Calculated properties

ordered In₀.₅Al₀.₂₅Ga₀.₂₅P₀.₅As₀.₅ (space group Ima2, #46) by HSE06 → mean atomic volume 24.2 Å³ per atom
NbTi$_{2}$B$_{4}$ (space group Immm, no. 71) by PBEsol → mean atomic volume 9.8 Å³ per atom
SnGa$_{5}$Ba$_{5}$ (space group P$\bar{6}$m2, no. 187) by LDA → mean atomic volume 28.5 Å³ per atom
MgAu2Ga (space group Fm-3m), +1.6% biaxial strain in the (001) plane by PBEsol → mean atomic volume 16.8 Å³ per atom [experimental value: unstrained MgAu2Ga (P63/mmc): volume 17.91 Å³/atom (297 K, diffraction)]
FeLiBr$_{2}$I$_{2}$ (space group C2, no. 5), ε$_{biax}$ = -1.5% in the (001) plane by PBEsol → mean atomic volume 33.0 Å³ per atom
SnHfPb$_{2}$O$_{6}$ (space group P4/mmm, no. 123) by r2SCAN → mean atomic volume 13.8 Å³ per atom
ReCoS$_{4}$ (space group Cmmm, no. 65) by PET-OMat-S (machine-learned potential) → mean atomic volume 17.0 Å³ per atom
Sn$_{7}$SSe$_{4}$Te$_{2}$ (space group R$\bar{3}$m, no. 166) by MACE-MPA-0 (machine-learned potential) → mean atomic volume 28.6 Å³ per atom
In$_{3}$ZnCo$_{8}$Mn$_{4}$ (space group Pm$\bar{3}$m, no. 221) by PBEsol → mean atomic volume 12.3 Å³ per atom
α-bismuth telluride, ε_[0001] = +1.6%, uniaxial by rVV10 → mean atomic volume 36.4 Å³ per atom [experimental value: unstrained Bi2Te3 (R-3m): volume 33.95 Å³/atom (diffraction)]
Fe$_{2}$Ta$_{2}$LaSr$_{3}$O$_{12}$ (space group P1, no. 1), moments aligned ferromagnetically by PBEsol → mean atomic volume 12.5 Å³ per atom
Nb$_{4}$Ti (space group C2/m, no. 12), ε_[100] = +0.8%, uniaxial by PBEsol → mean atomic volume 17.3 Å³ per atom
Hf2NiCu3AlGa (space group P3m1), at 7.5 GPa by r2SCAN → mean atomic volume 14.0 Å³ per atom
Co$_{4}$Y$_{2}$SiGe (space group Amm2, no. 38), moments aligned ferromagnetically by PBEsol → mean atomic volume 15.2 Å³ per atom
CsGeO6Cl (space group P312) by vdW-DF3-opt2 → mean atomic volume 14.9 Å³ per atom
CrFe2S4 (space group P-1) by SevenNet-0 (machine-learned potential) → mean atomic volume 14.7 Å³ per atom
Nb$_{6}$W (space group I4/mmm, no. 139) by PET-OMat-S (machine-learned potential) → mean atomic volume 17.9 Å³ per atom
AlYSi$_{2}$ (space group P$\bar{3}$m1, no. 164) by PET-OMat-S (machine-learned potential) → mean atomic volume 19.7 Å³ per atom
Co$_{6}$NbSi$_{5}$ (space group Cmmm, no. 65), under an applied pressure of 6 GPa by r2SCAN → mean atomic volume 10.8 Å³ per atom
C$_{52}$H$_{46}$O$_{4}$ (space group P$\bar{1}$, no. 2), under an applied pressure of 1 GPa by r2SCAN+D3(BJ) → mean atomic volume 8.5 Å³ per atom [experimental value: C52H46O4 (P-1) at ambient pressure: volume 9.51 Å³/atom (100 K, diffraction)]
Al$_{2}$NiCe (space group Cmcm, no. 63) by PBEsol → mean atomic volume 17.9 Å³ per atom
alpha-lead dioxide (space group Pbcn, no. 60), under an applied pressure of 2 GPa by PET-OMat-S (machine-learned potential) → mean atomic volume 14.1 Å³ per atom [experimental value: PbO2 (Pbcn) at ambient pressure: volume 13.49 Å³/atom (diffraction)]
L12 Cu$_{3}$Ag (space group Pm$\bar{3}$m, no. 221) by OFR2 → mean atomic volume 12.7 Å³ per atom
Sn$_{2}$Ga$_{4}$Ca$_{3}$ (space group C2/m, no. 12) by PET-OMat-S (machine-learned potential) → mean atomic volume 25.1 Å³ per atom